Hf4ZrW3C8 (Cm), +1.2% biaxial strain in the (001) plane / SevenNet-0 (machine-learned potential) / ΔE vs. the undeformed cell: 3.259 meV atom⁻¹ / direction-averaged in-plane stress σip (positive for tension): 3.648 GPa
ordered Ga0.5Al0.5 (R-3m, rhombohedral) / PET-OMAD-S (machine-learned potential) / formation energy per atom: 0.0 eV/atom
HfNbVTiO8 (Pmmm, orthorhombic) / PBEsol / density of states N(E) averaged over approximately EF ± 0.4 eV: 0.386 states/eV per atom / spin polarisation near the Fermi level: 70.17 % / largest atomic spin magnetic moment: 1.158 μB
Ti3Hf3Al2C4 (P-3m1, trigonal) / PET-OMat-S (machine-learned potential) / volume per atom: 14 Å³ per atom
Li2Sb2O3Te3 (R3, rhombohedral), uniaxial strain ε = -1% along [0001] / PET-OMat-S (machine-learned potential) / volume per atom: 21 Å³ per atom
Li2TaNbO6 (R-3, rhombohedral), biaxial ε∥ = -1.2%, (0001) plane / PBEsol / cell length a: 5.104 angstrom / cell parameter along the c axis: 13.85 angstrom / density: 6.119 g/cm3 / mean distance to the closest neighbouring atom: 1.965 angstrom / shortest center-to-vertex distance in the Nb coordination polyhedron: 1.975 angstrom / maximum distance from Nb to its first-shell neighbors: 1.975 angstrom
Ag3Cu3Bi2 (Pmm2, orthorhombic) / MS2 / density of states N(E) averaged over approximately EF ± 0.2 eV: 0.381 states/eV per atom
Pb2GaTaN4 (P4mm) / revPBE / calculated Eg (direct): 0.813 eV
ordered Ga1.5Al0.5O3 (R3, rhombohedral), uniaxial strain ε = +0.75% along [0001] / revPBE / calculated Eg (direct): 3.438 eV; vs measured: Ga1.5Al0.5O3 (alloy, monoclinic beta, C2/m): band gap 5.15 eV (film, XPS energy loss onset)
GdRuAu2Cu8 (P63/mmc, hexagonal) / PBE+U / formation energy per atom: 0.0 eV/atom
Au3InSb (P2/m, monoclinic), uniaxial strain ε = +3% along [001] / PBEsol / density of states N(E) averaged over approximately EF ± 0.2 eV: 0.355 states/eV per atom / uniaxial stress (+ tensile, − compressive): 0.512 GPa
ordered In0.75Ga0.25As (Cm, monoclinic) / PBE / volume per atom: 28 Å³ per atom